Computed values

| formula | space group | system | functional | remark | result | experiment |
|---|---|---|---|---|---|---|
| Ca$_{4}$TaNbN$_{6}$ | C2 | - | optB88-vdW | - | harmonic average of the effective mass of holes over crystal directions 0.636 m₀ | - |
| zircon-type LuVO$_{4}$ | - | - | DD-r²SCANH | - | calculated E$_{gap}$ 5.46 eV | band gap 3.76 eV (optical absorption) |
| Nb$_{4}$W | I4/m | (001) plane strained biaxially by +1.5% | DFT-HSE06 | - | mean atomic volume 17.5 A^3/atom | - |
| W$_{2}$GaC | R3m | (0001) plane strained biaxially by +2.4% | DFT-r2SCAN | - | relative change in the (0001) interplanar spacing -2.678 % | - |
| HfTi2V6Mn3 | Immm | - | LDA (VWN) | - | electronic density of states near the Fermi level (within about 0.4 eV) 1.054 states/eV per atom | - |
| Zr$_{2}$VIn | P4/mmm | - | DFT-r2SCAN | - | mean atomic volume 20.2 A^3/atom | - |
| Hf3Al2B4 | R32 | - | r²SCAN+SOC | - | electronic density of states near the Fermi level (within about 0.2 eV) 0.114 states/eV per atom | - |
| Sr$_{2}$ZrTiO$_{6}$ | Pm | - | DFT-PBEsol | - | formation energy per atom -3.21 eV per atom | - |
| VCo$_{3}$Al$_{2}$ | P4/mmm | cell parameters taken from ZrCo$_{3}$Al$_{2}$ | DFT-r2SCAN | - | average nearest-neighbor distance 2.533 angstrom; mean bond length between the V site and its 14 nearest neighbours 2.706 angstrom | - |
| SrNiCuZn | R3m | - | PBEsol+DMFT | - | highest long-lived on-site d-electron moment in the paramagnetic (PM) phase 0.053 Bohr magnetons; largest unscreened (instantaneous) d-shell local moment 0.877 Bohr magnetons; quasiparticle mass enhancement 1.133 | - |
| In$_{4}$GaP$_{5}$ | R3m | - | DFT-PBEsol | without LO-TO splitting | highest optical phonon frequency at Γ 357 cm^-1 | - |
| SrCaAuGa | R3m | - | DFT-PBEsol | - | elastic stiffness constant C$_{13}$ 14.18 GPa; elastic stiffness constant C$_{33}$ 20.29 GPa; elastic stiffness constant C$_{44}$ 7.63 GPa; isotropically averaged Drude plasma energy 3.879 eV; basal-plane Drude plasma energy ħω_p 4.033 eV; ω$_{p}$ ∥ c 3.551 eV | - |
| Sr$_{2}$ScO$_{3}$Cl | P4/nmm | uniaxially strained by +1.5% along [110] | DFT-PBEsol | - | calculated E$_{gap}$ 3.97 eV | - |
| CdHgSeTe | Pm | uniaxially strained by +0.8% along [001] | DFT-HSE06 | - | calculated direct gap E$_{g}$,dir 0.496 eV; strain energy 0.291 meV atom⁻¹; longitudinal stress in uniaxial tension (+) or compression (−) 0.367 GPa | - |
| Mo2ReSSe5 | Cm | -1.6% biaxial strain in the (001) plane | HSE06+D3(BJ) | - | calculated E$_{gap}$ 0.00 eV | - |
| MgLa$_{2}$GeO$_{6}$ | R-3 | - | PET-OMAD-S (machine-learned potential) | - | mean atomic volume 11.9 A^3/atom | - |
| Y$_{2}$Au$_{2}$In | Cmmm | - | DFT-PBEsol | - | mean atomic volume 22.9 A^3/atom | - |
| La$_{2}$PdZnAs$_{2}$O$_{2}$ | P-4m2 | +2.4% biaxial (110) strain at constant perpendicular cell length | DFT-r2SCAN | - | electronic density of states near the Fermi level (within about 0.2 eV) 0.458 states/eV per atom; strain energy 11.41 meV atom⁻¹; mean in-plane stress σ$_{∥}$ (positive = tensile) 3.841 GPa | - |
| In$_{2}$S$_{3}$ | C2/m | (001) plane strained biaxially by +2% | DFT (LDA) | - | strain energy 6.042 meV atom⁻¹; mean in-plane stress σ$_{∥}$ (positive = tensile) 2.096 GPa | - |
| BaAg$_{3}$Ge | I4mm | - | PET-OMAD-S (machine-learned potential) | - | mean atomic volume 23.0 A^3/atom | - |
| SnS$_{2}$ | Fd-3m | - | DD-RSH-CAM | - | calculated E$_{gap}$ 2.54 eV | SnS2 (CdI2 type, P-3m1): band gap 2.21 eV (single crystal, 300 K, indirect, allowed transitions, optical absorption) |
| Pt3O8 | R-3 | - | DFT-r2SCAN | - | mean atomic volume 10.6 A^3/atom | - |
| Y$_{4}$SeS$_{3}$Te$_{2}$ | C2 | - | DFT-HSE06 | - | formation energy per atom -2.11 eV per atom | - |
| MnGe$_{4}$ | Im-3m | - | DFT-r2SCAN | - | electronic density of states near the Fermi level (within about 0.2 eV) 0.445 states/eV per atom; spin polarization near the Fermi level 22.37 %; largest on-site spin moment 3.244 Bohr magnetons | - |
| ZnInF$_{5}$ | C2/c | - | DFT-r2SCAN | - | formation energy per atom -2.68 eV per atom | - |
| HfNbIn | I4mm | - | DFT-r2SCAN | - | calculated E$_{gap}$ 0.00 eV | - |
| Ca$_{6}$Se$_{3}$TeS$_{2}$ | C2/m | - | r²SCAN0 | - | calculated direct gap E$_{g}$,dir 3.813 eV | - |
| Sr$_{4}$MgAg | P4/mmm | - | MACE-MPA-0 (machine-learned potential) | - | bulk modulus B 18 GPa | - |
| BiSbP$_{2}$S$_{2}$ | P1 | - | TASK | - | calculated E$_{gap}$ 1.31 eV | - |
| NaInI$_{4}$ | I-4 | - | DFT-PBEsol | - | mean atomic volume 47.2 A^3/atom | NaInI4 (P21/c): volume 42.34 Å³/atom (diffraction) |
| wurtzite BeTe | P6$_{3}$mc | - | DFT-r2SCAN | - | formation energy per atom -0.46 eV per atom | - |
| In$_{5}$GaAl$_{2}$O$_{12}$ | P1 | (100) plane strained biaxially by +1% | PET-OMAD-S (machine-learned potential) | - | strain energy 1.697 meV atom⁻¹; mean in-plane stress σ$_{∥}$ (positive = tensile) 2.335 GPa | - |